Simulation summary

MACE-MPA-0 (machine-learned potential) predicts that 2H-copper(I) aluminate (P63/mmc) has an average volume per atom of 10 A^3/atom. Experiment gives CuAlO2 (P63/mmc) a volume of 9.99 Å³/atom (diffraction).

PBEsol gives In4NPSb2 (R3m) (at 1 GPa) an average volume per atom of 26 A^3/atom.

PET-MAD-S 1.6 (machine-learned potential) predicts that CGeN2O (P21) has an average volume per atom of 10 A^3/atom.

PBEsol predicts that AsGa4PSb2 (Cm) has an average volume per atom of 25 A^3/atom.